Simulation summary

* Sc5MnPd4 [P4/mmm], spins ferromagnetic: WC (remark: doubtful) maximum site-projected spin moment 1.326 μ_B
* C4H12Br4CuN2 [C2/c, #15]: r2SCAN+D3(BJ) maximum site-projected spin moment 0.498 μ_B
* Ho1 K1 Se2 [R-3m, #166]: hybrid DFT (HSE06) maximum site-projected spin moment 3.945 μ_B
* Fe5Co3PtNi [P4mm]: DFT (PBEsol) maximum site-projected spin moment 2.732 μ_B
* Cr1 N2 W1 [R3m, #160], parallel magnetic moments: hybrid DFT (HSE06) maximum site-projected spin moment 2.485 μ_B
* O1 Pu1 [R-3m, #166], uniaxial strain ε = +1.6% along [1-100]: DFT (r2SCAN) maximum site-projected spin moment 4.999 μ_B
* Mn1 O4 [P2/m, #10], moments aligned ferromagnetically: HSE06+D3(BJ) maximum site-projected spin moment 2.955 μ_B
* Ti2MnPd2CoAl2 [P-4m2]: DFT (r2SCAN) (remark: doubtful) maximum site-projected spin moment 1.505 μ_B
* TaMnIr2 [P4/mmm], spins parallel: DFT (PBEsol) maximum site-projected spin moment 1.944 μ_B, DOS near E_F (about ±0.4 eV) 0.759 states/eV per atom, DOS spin polarization near E_F -31.40 %
* O2 Se1 Tb2 [I4/mmm, #139]: DFT (r2SCAN) maximum site-projected spin moment 5.814 μ_B [lab value: O2 Se1 Tb2 (P-3m1): ordered moment = 6.5 μB (for Tb, 1.5 K)]
* Fe5 Pd1 [P-3m1, #164]: HISS maximum site-projected spin moment 3.303 μ_B
* Gd3Al5O12 garnet, using the Gd3Ga5O12 cell parameters: mTASK maximum site-projected spin moment 6.776 μ_B
* Cu1 F4 Sr1 [I41/a, #88]: hybrid DFT (HSE06) maximum site-projected spin moment 0.823 μ_B
* WV2O6 [P42/mnm], -0.75% uniaxial strain along [100]: hybrid DFT (HSE06) maximum site-projected spin moment 1.626 μ_B [lab value: unstrained WV2O6 (P42/mnm): ordered moment = 0.9 μB (for V, neutron powder diffraction)]
* FeB [Cmcm], spins 120° spiral: DFT-LDA maximum site-projected spin moment 0.911 μ_B, ΔE vs. the FM-start solution 69.19 meV per Fe atom [lab value: FeB (Pnma): ordered moment = 1.1 μB (for Fe, 4 K, magnetisation)]
* Br1 Cr1 I2 [Ama2, #40]: r2SCAN+rVV10 (remark: not the ground state) maximum site-projected spin moment 3.056 μ_B
* Ni1 O6 Sr2 U1 [Fm-3m, #225]: PBEsol+SOC maximum site-projected spin moment 1.413 μ_B, highest atom-resolved orbital moment m_L in absolute value 0.182 μ_B
* Ba2 Eu1 Sb2 [P-3m1, #164]: HSE12 maximum site-projected spin moment 6.761 μ_B
* Mo2 Se2 Te4 V1 [P3m1, #156], +1% (0001) biaxial strain: revTPSS maximum site-projected spin moment 1.129 μ_B
* cubic Mn2O3: DFT (PBEsol) maximum site-projected spin moment 3.448 μ_B [lab value: Mn2O3 (Pbca): ordered moment = 3.3 μB (for Mn, 2 K, neutron powder diffraction)]
* MnS2 [Fmm2]: HSE06+D3(BJ) maximum site-projected spin moment 3.712 μ_B [lab value: MnS2 (pyrite, Pa-3): ordered moment = 5 μB (for Mn)]
* Eu3 Se2 Sn2 Te3 [C2/m, #12]: hybrid DFT (HSE06) maximum site-projected spin moment 6.947 μ_B
* Cd1 Co3 O12 V4 [Im-3, #204]: BEEF-vdW maximum site-projected spin moment 1.448 μ_B
* Se2 Ti1 Tl1 [C2/c, #15]: vdW-DF-C09 maximum site-projected spin moment 0.931 μ_B